First-principles data

DFT-PBE run on PtSi in Pnma, at 12 GPa finished: calculated electronic band gap = 0.00 eV [lab value: PtSi (B31, Pnma) at ambient pressure: band gap = 0 eV (a metal, no gap)]
DFT-PBEsol run on V6Na3N11 in P4bm, at 10 GPa finished: atomic volume = 11.4 Å3/atom
PBE+D3(BJ) run on WSSe in Pm, -2.4% (001) biaxial strain finished: calculated electronic band gap = 0.91 eV [lab value: WSSe (P3m1): optical gap = 1.9 eV (film, 1 layer, 0 K, photoluminescence)]
GLLB-SC run on TiHf3O8 in I-42m finished: average electron effective mass = 3.81 mₑ